Calculated properties

* ordered In0.75Ga0.25Te (space group I422, #97): DFT (LDA) (remark: doubtful: it includes the strain energy of another functional's geometry) formation enthalpy -0.2 eV atom⁻¹
* O3-lithium nickel oxide, +1.6% biaxial strain in the (0001) plane: WC calculated band gap 0.0 eV [lab value: unstrained LiNiO2 (R-3m): band gap 0.4 eV (powder)]